{"formula": "Cu2InGaO4", "sg": "P-3m1", "xc": "PBE", "lattice constant a [Å]": 3.186, "lattice constant c [Å]": 11.64, "density [g/cm³]": 6.092, "mean distance to the nearest neighbour [Å]": 1.922, "mean distance from Cu to its 2 nearest neighbours [Å]": 1.856}
{"formula": "ThCr2Si2", "sg": "I4/mmm", "case": "Ta on the Th site (TaTh), substitution level 1/5", "xc": "PBEsol", "lattice constant a [Å]": 3.915, "lattice constant c [Å]": 10.45, "mean distance from the doped site to its 16 nearest neighbours [Å]": 3.114, "change in volume per atom [%]": -4.539}
{"formula": "HfTa3WC5", "sg": "Cm", "xc": "PBE", "lattice constant a [Å]": 5.504, "lattice constant b [Å]": 3.178, "lattice constant c [Å]": 13.05}
{"formula": "ordered Hf0.75Zr0.25Se2", "sg": "P2/m", "xc": "PBE+D3(BJ)", "lattice constant a [Å]": 6.070, "lattice constant b [Å]": 7.445, "lattice constant c [Å]": 6.438, "density [g/cm³]": 7.183, "mean distance to the nearest neighbour [Å]": 2.667, "β of the conventional cell [°]": 90.03}
{"formula": "cubic perovskite CsCdBr3", "sg": "Pm-3m", "xc": "r²SCAN", "lattice constant a [Å]": 5.545, "density [g/cm³]": 4.724, "mean distance to the nearest neighbour [Å]": 3.002, "mean distance from Cd to its 6 nearest neighbours [Å]": 2.773, "experiment": "a = 5.33 Å (diffraction); CsCdBr3 (hexagonal, P63/mmc): density 4.77 g/cm³"}
{"formula": "ordered SnS1.25Se0.75", "sg": "Pm", "xc": "PBE+D3(BJ)", "lattice constant a [Å]": 5.888, "lattice constant b [Å]": 3.732, "lattice constant c [Å]": 12.89, "density [g/cm³]": 5.111, "mean distance to the nearest neighbour [Å]": 2.615, "β of the conventional cell [°]": 90.34}
{"formula": "ordered Ga0.25In0.75As", "sg": "R3m", "case": "Sn on the As site (SnAs) (site 3 of 4), substitution level 1/16", "xc": "PBE", "lattice constant a [Å]": 4.320, "lattice constant c [Å]": 42.44, "mean distance from the doped site to its 4 nearest neighbours [Å]": 2.714, "change in volume per atom [%]": 1.486}
{"formula": "ordered Mg2Si0.25Ge0.75", "sg": "Pm-3m", "xc": "r²SCAN", "lattice constant a [Å]": 6.348}